Simulation summary

DFT-r2SCAN run on ThCu2Ga2 (space group No. 129) finished: magnetization M = 0.00 μB/atom
r2SCAN+rVV10 run on Gd3Mg3In2Pb (space group P-62m) finished: magnetization M = 2.46 μB/atom
DFT-PBEsol run on BaAl4Se7 (space group No. 7) finished: magnetization M = 0.00 μB/atom
DFT-PBEsol run on Heusler Ni2ZrGa (space group Fm-3m) finished: magnetization M = 0.00 μB/atom
DFT-r2SCAN run on Ca4CdO5 (space group No. 87) finished: magnetization M = 0.00 μB/atom
DFT-r2SCAN run on Y2SiTe (space group R-3m) finished: magnetization M = 0.00 μB/atom
r2SCAN+rVV10 run on MnTiSe5 (space group P21/m) finished: magnetization M = 0.00 μB/atom
DFT-r2SCAN run on FeCo5Al4 (space group No. 166) finished: magnetization M = 0.00 μB/atom
DFT-r2SCAN run on ilmenite-type calcium stannate finished: magnetization M = 0.00 μB/atom
DFT-r2SCAN run on Ta2Be17 (space group No. 166) finished: magnetization M = 0.00 μB/atom
r2SCAN+rVV10 run on Fe6ZnInN2 (space group No. 225) (remark: the magnetic order is undecided) finished: magnetization M = 1.35 μB/atom
r2SCAN+rVV10 run on skutterudite iridium triantimonide finished: magnetization M = 0.00 μB/atom
DFT-r2SCAN run on ZrNiGe2 (space group No. 55) finished: magnetization M = 0.00 μB/atom
DFT-r2SCAN run on MnAuSn (space group No. 216) finished: magnetization M = 1.40 μB/atom [measured: saturation moment per atom = 1.267 μB (saturation magnetisation)]
DFT-PBEsol run on TiAsTe (space group No. 71) finished: magnetization M = 0.00 μB/atom
DFT-r2SCAN run on MnAu3(IO3)6 (space group P-1) (remark: the magnetic order is undecided) finished: magnetization M = 0.14 μB/atom
DFT-r2SCAN run on Sm3InS6 (space group No. 58) (remark: 4f moments left out) finished: magnetization M = 0.00 μB/atom
DFT-r2SCAN run on Cu2GeTe2S (space group Cc) finished: magnetization M = 0.00 μB/atom
r2SCAN+rVV10 run on Y4ZrN5 (space group I4/m) finished: magnetization M = 0.00 μB/atom
DFT-r2SCAN run on Ti3Al7 (space group No. 141) finished: magnetization M = 0.00 μB/atom
DFT-r2SCAN run on Fe2Pt3Al (space group No. 12) finished: magnetization M = 1.16 μB/atom
DFT-r2SCAN run on Hf14ZrOsO32 (space group No. 1) finished: magnetization M = 0.00 μB/atom
DFT-r2SCAN run on HoPdSn (space group No. 189) (remark: 4f moments left out) finished: magnetization M = 0.00 μB/atom
DFT-r2SCAN run on FeCoNi3 (space group No. 63) finished: magnetization M = 1.39 μB/atom
r2SCAN+rVV10 run on La5Mo2O12 (space group No. 12) (remark: the magnetic order is undecided) finished: magnetization M = 0.05 μB/atom
DFT-r2SCAN run on YInSe2 (space group No. 166) finished: magnetization M = 0.00 μB/atom
vdW-DF-cx run on SbTeSe2 (space group No. 1) finished: magnetization M = 0.00 μB/atom
DFT-r2SCAN run on ScFe4P2 (space group P42/mnm) finished: magnetization M = 1.43 μB/atom
DFT-r2SCAN run on Sr2CaAg (space group No. 62) finished: magnetization M = 0.00 μB/atom
HSEsol run on KBiO2 (space group No. 15) finished: magnetization M = 0.00 μB/atom
DFT-PBEsol run on La23RhAl72 (space group No. 187) finished: magnetization M = 0.00 μB/atom
DFT-r2SCAN run on ullmannite-type NiSbSe finished: magnetization M = 0.00 μB/atom